{"compound": "Sn3C2Si", "space_group": "Cm", "method": "DFT-LDA", "electronic density of states near the Fermi level (within about 0.2 eV) [states/eV per atom]": 0.357}
{"compound": "h-BN", "space_group": "P63/mmc", "system": "-0.75% uniaxial strain along [0001]", "experiment": "unstrained BN (P63/mmc): volume = 9.04 Å³/atom (diffraction)", "method": "rev-vdW-DF2", "V/N [Å^3/atom]": 8.9}
{"compound": "TiCoPtAl", "space_group": "Pmmm", "method": "LAK", "magnetization M [μB per atom]": 0.32}
{"compound": "GeSi5", "space_group": "I-4m2", "system": "-2.25% biaxial strain in the (001) plane", "method": "DFT-LDA", "V/N [Å^3/atom]": 19.7}
{"compound": "TiSi3O8", "space_group": "P3m1", "system": "P3m1 ordering, 50% unlike pairs", "method": "rigid-ion Morse (force field)", "V/N [Å^3/atom]": 18.5}
{"compound": "Hf3Si3N8", "space_group": "R3", "system": "+2.25% [0001] uniaxial strain, lateral dimensions fixed", "method": "GGA-PBE", "remark": "doubtful", "directionally averaged hole effective mass (harmonic mean) [m0]": 2.406, "E_strain [meV/atom]": 6.859}
{"compound": "Zn3SiSe", "space_group": "P3m1", "method": "GGA-PBEsol", "V/N [Å^3/atom]": 19.2}
{"compound": "Pb2SeTe", "space_group": "Pm", "experiment": "PbSe0.5Te0.5 (alloy, Fm-3m): band gap = 0.3 eV (300 K, optical gap)", "method": "r2SCAN meta-GGA", "calculated direct band gap [eV]": 0.822}
{"compound": "Sc2YAlO6", "space_group": "P-6m2", "method": "PBE0", "calculated E_gap [eV]": 5.89}
{"compound": "GeTiO3", "space_group": "Pm-3m", "method": "SevenNet-l3i5 (machine-learned potential)", "Hill-averaged shear modulus GH [GPa]": 83.64, "E_Hill [GPa]": 220.2, "C11 [GPa]": 354.5, "C12 [GPa]": 123.0, "C44 [GPa]": 67.14, "νH": 0.317}
{"compound": "InAlP2", "space_group": "P-4m2", "system": "+1.6% biaxial (001) strain at constant perpendicular cell length", "method": "GGA-PBE", "remark": "without LO-TO splitting", "highest optical phonon frequency at Γ [cm^-1]": 380}
{"compound": "Ba4CrRe2O12", "space_group": "R-3m", "method": "r2SCAN meta-GGA", "maximum spin magnetic moment on a single atom [μ_B]": 2.700}
{"compound": "Cu2Al3", "space_group": "P-3m1", "system": "-0.8% biaxial strain in the (0001) plane", "method": "GGA-PBEsol", "V/N [Å^3/atom]": 14.4}
{"compound": "Sr5Fe2CrO10", "space_group": "Fmm2", "method": "r2SCAN meta-GGA", "maximum spin magnetic moment on a single atom [μ_B]": 3.900}
{"compound": "CdBr2", "system": "isolated sheet", "method": "HSE06@PBE", "ionization potential (IP) [eV]": 8.04}
{"compound": "Sc6CdB2Sb", "space_group": "P4/mmm", "system": "+3.6% uniaxial strain along [001], other dimensions held", "method": "GGA-PBEsol", "electronic density of states near the Fermi level (within about 0.2 eV) [states/eV per atom]": 0.682, "E_strain [meV/atom]": 13.44, "uniaxial stress σ (positive in tension) [GPa]": 5.978}